Task: estimate the PET-MAD-S 1.6 (machine-learned potential) result for HfTa2C3 [Immm].
Answer: incompressibility 246 GPa

Task: estimate the DFT (PBEsol) result for a (010)-oriented orthorhombic Ta4 V1 surface [Fmmm] (d<sub>slab</sub> = 9.2 Å).
Answer: near-Fermi-level density of states (DOS, window half-width ≈ 0.2 eV) 1.326 states/eV per atom

Task: estimate the DFT-LDA result for SnPt3S4Se4 [P2/m].
Answer: calculated E<sub>gap</sub> (HOMO-LUMO) 0.068 eV

Q: What does rev-vdW-DF2 give for the (110) surface of rock-salt TiN [Fm-3m] (8.9 Å film)?
A: The WF is 3.4 eV.
As measured, TiN (Fm-3m) has a work function of 4.7 eV.

Task: estimate the DFT (PBEsol) result for Pb substituting for Sc in Sc2Ti2O7 [C2/m] (16.7% Pb).
Answer: total spin moment per cell 1 Bohr magnetons and largest single-site spin moment (m<sub>max</sub>) 0.128 Bohr magnetons

Task: estimate the DFT (PBEsol) result for TaSiC2 [P3m1].
Answer: min. optical phonon freq. at Γ (imag. as negative) 58.02 cm-1

Q: What does PBE+D2 give for rhombohedral Cd1 Ni1 Te4 Ti1 [R3m]?
A: The near-Fermi-level density of states (DOS, window half-width ≈ 0.2 eV) is 0.766 states/eV per atom.

Task: estimate the DFT (PBEsol) result for orthorhombic Ni2 Pd3 Pt1 Si3 [Amm2].
Answer: heat of formation -0.7 eV atom⁻¹

Q: What does DFT (PBE) give for a (001)-oriented orthorhombic Bi<sub>2</sub>Se<sub>3</sub> surface (d<sub>slab</sub> = 22.9 Å)?
A: The ionization potential is 5.4 eV.

Q: What does PET-OMat-S (machine-learned potential) give for orthorhombic Al3 As2 Ga3 Sb4 [C222]?
A: The V/N is 28 A^3/atom.

Task: estimate the DFT (PBE) result for the (11-20) surface of Si2GeSn [R3m] (4.1 Å film, hydrogen-capped).
Answer: electron affinity (EA) 2.9 eV

Q: What does MACE-MPA-0 (machine-learned potential) give for the neutral V<sub>N</sub> defect in layered hexagonal AlN (32-atom simulation cell, N-rich chemical potentials)?
A: The ΔE<sub>f</sub> is 4.3 eV.

Q: What does DFT (PBEsol) give for orthorhombic O4 V1 W1 [Cmmm] (remark: not the ground state)?
A: The heat of formation is -2.2 eV atom⁻¹.

Task: estimate the DFT (PBEsol) result for Sc3AlIn2N6 [C2/m].
Answer: conduction-band effective mass 0.47 mₑ

Q: What does DFT (PBEsol) give for the Bi<sub>Sb</sub> defect in cubic Fe1 Sb3 [Im-3] (on 1 of 24 sublattice sites)?
A: The near-Fermi-level density of states (DOS, window half-width ≈ 0.4 eV) is 0.740 states/eV per atom, the degree of spin polarisation around E<sub>F</sub> is -57.37 %, the total spin moment per cell is 7.229 Bohr magnetons and the largest single-site spin moment (m<sub>max</sub>) is 0.884 Bohr magnetons.

Q: What does DFT (PBE) give for a (11-20)-oriented rhombohedral Au1 La1 O2 surface [R-3m] (d<sub>slab</sub> = 3.9 Å)?
A: The γ<sub>surf</sub> is 0.5 J/m^2.

Task: estimate the DFT (PBE) result for a (100)-oriented rutile TiO<sub>2</sub> surface [P4<sub>2</sub>/mnm] (d<sub>slab</sub> = 4.6 Å).
Answer: ionization potential 8.0 eV
As measured, TiO2 (P42/mnm) has an ionisation energy of 8.2 eV ((110) face).

Q: What does DFT-LDA give for a two-dimensional crystal of monoclinic Cr1 P2 Se8 V1 [C2] (1L)?
A: The total magnetic moment per atom is 0.4 μB/atom.

Q: What does DFT (PBEsol) give for the (010) surface of PdSe2 [Pa-3] (12.5 Å film)?
A: The γ<sub>surf</sub> is 0.4 J/m^2.

Q: What does SevenNet-0 (machine-learned potential) give for orthorhombic Ti [Cmcm]?
A: The V/N is 17 A^3/atom.
Experimentally, Ti (P63/mmc) has a volume of 17.66 Å³/atom (diffraction).

Q: What does r2SCAN meta-GGA give for the neutral N<sub>i</sub> defect in trigonal As1 Ir1 Sc1 [P31m] (cell size N<sub>atoms</sub> = 27)?
A: The near-Fermi-level density of states (DOS, window half-width ≈ 0.4 eV) is 0.393 states/eV per atom.

Task: estimate the GFN1-xTB (tight binding) result for monoclinic Ge3 Sn1 [Cc].
Answer: mixing enthalpy (reference states: Sn and Ge, both in space group Ia-3) -185.8 meV atom⁻¹

Q: What does DFT (PBEsol) give for the Ge<sub>Al</sub> defect (site 3 of 6) in trigonal Al2 As1 P1 [P3m1] (on 1 of 24 sublattice sites) (remark: doubtful: the moment doesn't fit the electron count, so bands are partly filled on this k-mesh)?
A: The calculated largest eigenvalue gap in the neighborhood of the Fermi level is 0.486 eV and the calculated E<sub>gap</sub> (HOMO-LUMO) is 0.000 eV.

Task: estimate the DFT (PBEsol) result for a neutral Na vacancy (6-fold site) in Na2Sr2CS [P-6] (36-atom cell).
Answer: average outward breathing displacement of the defect's nearest neighbours 0.014 Å and largest displacement of a host atom 0.303 Å